Computed values

Q: What does HSE06 give for ilmenite nickel titanate (uniaxial strain ∥ [1-100]: +1.5%) (remark: not the ground state)?
A: The average volume per atom is 10.1 Å³/atom.
Experiment gives unstrained NiTiO3 (R-3) a volume of 10.08 Å³/atom (diffraction).

Q: What does LDA give for BeCdSe2 in Cm (-1.5% biaxial strain in the (010) plane)?
A: The calculated band gap Eg is 1.47 eV.